Calculated properties

Cu2La2O5 (P42/m) was studied in DFT-r2SCAN, where its density of states within about 0.4 eV of the Fermi energy equals 0.364 states/eV per atom.

Within r²SCAN+D3(BJ), a two-dimensional crystal of Sn2Zr2S7Se (Pm) (1-layer-thick film) is found to have an electron affinity of 6.17 eV.

A neutral O interstitial in KH4MnO2Cl3 (P-1) (44-atom cell) was studied in DFT (LDA), where its net μ_spin per cell equals 20 Bohr magnetons and its largest local magnetic moment (spin contribution) equals 4.790 Bohr magnetons.

The (110) surface of MgWRh2 (P4/mmm) (8.1 Å film) was studied in DFT-HSE06, where its calculated band gap equals 0.00 eV.

A two-dimensional crystal of CaSb2O4 (C2/m) (1-layer-thick film) was studied in r²SCAN+D3(BJ), where its harmonic average of the effective mass of holes over crystal directions equals 0.913 mₑ.

Zn2IrGe (P63/mmc) was studied in MACE-MPA-0 (machine-learned potential) (remark: without LO-TO splitting), where its highest phonon wavenumber at q = 0 (without LO–TO splitting) equals 229 cm⁻¹.

Within DFT-HSE06, the (001) Co2Fe3 surface (I4/mmm) (21.1 Å thick film) is found to have an E_vac − E_F of 3.55 eV.

Within mBEEF, MoLa3O6 (R-3) (remark: not the ground state) is found to have a largest local magnetic moment (spin contribution) of 2.500 Bohr magnetons.

Ga5ZnCu9Y3 (R32) (pair arrangement: intermediate) was studied in BEEF-vdW (remark: doubtful: it includes the strain energy of another functional's geometry), where its binding energy E_b of the defect pair (negative for attraction) equals 0.007 eV.

Within DFT-r2SCAN, the (10-10) PdRhAs surface (P-62m) (5.6 Å thick film) is found to have an E_vac − E_F of 4.65 eV.

Experimentally, V3Si (Pm-3n) has a volume of 13.15 Å³/atom (diffraction). A15 V3Si was studied in MS1, where its atomic volume equals 12.9 Å3/atom.

Within PBEsol+DMFT, a vanadium dopant on a Mn site in MnLaSiN (P4/nmm) (1 out of 8) is found to have a largest persistent d-electron local moment in the paramagnet of 2.745 Bohr magnetons and a maximum instantaneous local moment of a d shell of 3.091 Bohr magnetons.

Within DFT-r2SCAN, Ba2SiSeS4 (Cm) is found to have a formation energy of -1.54 eV per atom.

Within DFT-HSE06, Ge substituting for Si in Sc2Co3Si (P63/mmc) (1 in 6) is found to have a density of states within about 0.4 eV of the Fermi energy of 0.411 states/eV per atom.

the (11-20) AlAuHf surface (P63/mmc) (4.4 Å thick film) was studied in DFT-PBEsol, where its γ_surf equals 1.67 J/m^2.

In the lab, Cd0.4Zn0.6O (alloy, wurtzite, P63mc) shows an optical gap of 2.95 eV (direct, electrodeposited polycrystalline film, optical transmission). Within DFT-HSE06, Zn3Cd2O5 (Imm2) is found to have a calculated max. energy gap near E_F of 1.630 eV and a calculated energy gap between occupied and unoccupied states of 1.630 eV.

Within DFT-PBEsol, the neutral Zr_Ag defect in AlAgZr2 (P4/mmm) (32-atom simulation cell, with respect to the elemental phases) is found to have an E_form of 0.95 eV.

Within DFT-HSE06, the Pt_Pd defect in AuPd6Ba2B (R-3m) (1 out of 24) is found to have a density of states within about 0.4 eV of the Fermi energy of 0.198 states/eV per atom.

Y2CoAl (P4/mmm) was studied in DFT-PBEsol, where its atomic volume equals 20.5 Å3/atom.

Within DFT-r2SCAN, the Sn_In defect in InAu2Sr (R-3m) (1 out of 8) is found to have a density of states within about 0.4 eV of the Fermi energy of 0.444 states/eV per atom.

In experiments on BaIrO3 (9R, C2/m), the density is 8.84 g/cm³ (crystallographic density). BaIrO3 (P63mc) was studied in DFT-r2SCAN, where its a equals 5.779 Å, its c-axis lattice parameter equals 5.094 Å, its density ρ equals 8.512 g/cm³, its mean NN distance equals 2.189 Å and its minimum atomic pair distance r_min equals 2.023 Å.

Within DFT (LDA), Au4Ba3 (Immm) is found to have a density of states within about 0.2 eV of the Fermi energy of 0.559 states/eV per atom.

K2SiAsP (Ima2) was studied in DFT-PBEsol, where its electron effective mass m* equals 0.77 mₑ.

the (100) SnMgCs2Te4 surface (I-42m) (9.0 Å thick film) was studied in N12-SX, where its calculated E_g (direct) equals 2.423 eV.